Calculated properties

We ran r²SCAN+rVV10 on one CO molecule in amorphous Si4O5N2 (at one cell's lowest site, centred 3.12 Å from the nearest atom of the undisturbed glass, closest contact O to O 2.99 Å) (remark: not checked against measurements; a learned potential made the glass; for the intact gas, which may also react with the glass) and found that its solution energy (relative to the free gas, negative if bound) is -0.34 eV and its ZPE correction to the solution energy is 0.03 eV.
When the gas-phase dissociative ionization e⁻ + LaMe2 → LaMe⁺ + CH3 + 2 e⁻ is calculated with CCSD(T)//ωB97X-D3(BJ) (remark: not checked against measurements), the thermodynamic threshold (T = 0 K) is 7.95 eV.
When a surface Zn atom (bonded to 3 O and F; 2.6 Å below the surface's top heavy atom; one of 4 alike) of fluorinated wurtzite ZnO(10-10), with 11.9 F per nm² is calculated with r²SCAN ΔSCF on r²SCAN+rVV10 geometries (remark: its lab check passed, but had no case like this; the surface is metastable, as it has a lower form), the Zn 2p3/2 binding energy shift relative to the substrate peak is 0.04 eV, the initial-state component of the Zn 2p3/2 binding energy shift with respect to the substrate line is -0.24 eV and the relaxation contribution to the Zn 2p3/2 chemical shift with respect to the substrate peak is 0.28 eV.
We ran LAK on r²SCAN geometries on an H atom (neighbours In at 1.87 Å (which has 5 O), In at 1.88 Å (5 O); nearest O at 2.47 and 2.47 Å) at interstitial H (charge -1; as H on metal; nearest metals In at 1.9 Å, In at 1.9 Å, Ga at 2.7 Å, Ga at 2.8 Å and Ga at 3.3 Å) in In-Ga-O in the amorphous phase (In:Ga at. ratio 1:2) (remark: such values missed their lab check, which had only other elements; a learned potential made the glass; usually not the lowest form at this charge) and found that its C_Q(²H) is 0.070 MHz and its quadrupolar asymmetry is 0.17.
When cyclo[C(CH2)CHCHCHCH] adsorbed on Sc/Si-terminated ScSi(010) (axes c < a < b) is calculated with r²SCAN+rVV10//rev-vdW-DF2 (remark: the same calculation in rev-vdW-DF2 missed its lab check on binding energies), the ΔG of adsorption at 200 °C and a pressure of 10 Pa, harmonic adsorbate model is -2.04 eV, the ΔG of adsorption at 300 °C and a pressure of 10 Pa, harmonic adsorbate model is -1.77 eV and the ΔG of adsorption at 400 °C and a pressure of 10 Pa, harmonic adsorbate model is -1.50 eV.
In experiments on NiAl (CsCl structure (B2), Pm-3m), the work function is 4.81 eV ((110) face, photoemission low-energy cutoff). We ran DFT (PBEsol) on NiAl(320) (space group Pm$\bar{3}$m, No. 221) (unreconstructed, vicinal to (110), lowest-energy edge termination in PBEsol at midway chemical potentials, whose least coordinated atom is Al with 8 neighbours, with 0.5 more Al atoms per period than the crystal and its terraces would have) (remark: not checked against measurements) and found that its E$_{vac}$ − E$_F$ is 4.50 eV.
We ran r²SCAN with HSE06 band edges on the $\mathrm{Hf_{Al}}$ defect in YAG (Y$_3$Al$_5$O$_{12}$) (on the 16a site with 6 O neighbours at a mean 1.92 Å, with the pure elements as reservoirs) (remark: not checked against measurements) and found that its formation energy with the Fermi level at midgap is -1.46 eV and its lowest-formation-energy charge state at midgap is 1 e.
We ran HSE06 (partly with r²SCAN force constants) + T-matrix and Boltzmann transport on the $\mathrm{Na_{i}}$ defect in diamond cubic Si (charge +1, no free-carrier scattering) (remark: the same calculation in r2SCAN missed its lab check on dopants that give free carriers) and found that its lattice thermal conductivity at 300 K for a defect concentration of 1 × 10¹⁷ cm⁻³ is 174 W/(m K), its lattice thermal conductivity (LTC) with 1 × 10^18 defects/cm^3 at T = 300 K is 173 W/(m K), its lattice thermal conductivity at 300 K for a defect concentration of 1 × 10¹⁹ cm⁻³ is 163 W/(m K), its phonon thermal conductivity at 300 K and a defect density of 1 × 10²⁰ cm⁻³ is 120 W/(m K) and its κ$_L$ at 300 K with 1 × 10²¹ defects/cm³ is 60.5 W/(m K).
When V_O near the a-SiO$_2$/a-InGaZnO$_4$ interface, model 2 (1.2 Å into the amorphous InGaZnO4 from interface 1, total charge +1, reaction: H in the O vacancy → the vacancy + H on a nearby anion) is calculated with r²SCAN + harmonic transition-state theory (remark: one path at one site in one model; only H's modes are counted; no tunnelling; not checked against measurements), the KIE (k$_H$/k$_D$) of the forward reaction at 125 °C is 1.8 and the KIE (k$_H$/k$_D$) of the forward reaction at 400 °C is 1.6.
We ran r²SCAN molecular dynamics on the Si PKA in Si$_3$N$_4$ (β-Si3N4 structure, bonded to 4 N, 182-atom cell at 0 K, kicked about 3° off [-1010], 55° from pointing at a bonded neighbour, on a line that passes 0.9 Å from the N atom 3.2 Å ahead, one trajectory after a recoil of 74 eV) and found that its kinetic energy of the primary knock-on atom at 413.92 fs is 0.01 eV.
We ran r²SCAN with semicore states on an In atom (bonded to 6 O at 2.08 to 2.31 Å) in amorphous-phase In$_2$O$_3$ (defect-free, quenched sample 1) (remark: such values missed their lab check, which had only other elements; a learned potential made the glass) and found that its ¹¹⁵In C_Q is 253 MHz.
We ran HSE06 ΔSCF on an O atom (bonded to 2 Si at 1.60 to 1.69 Å with an angle of 140°; 3.3 Å from the defect's centre; 0.7 Å into the amorphous SiO2 from the Si/SiO2 interface at the channel's upper face) at a Si dangling bond (backed by three Si, a centre of the Pb family) (charge -1; 0.4 Å into the Si from the Si/SiO2 interface at the channel's upper face) in a stack of HfO$_2$-on-SiO$_2$ dielectric stack on the (110) surface of silicon (remark: atoms' shifts narrowly missed their lab check; one small model of the interface) and found that its O 1s core-level shift relative to the mean binding energy inside the defect-free amorphous SiO$_2$ on the channel's upper face is -0.90 eV.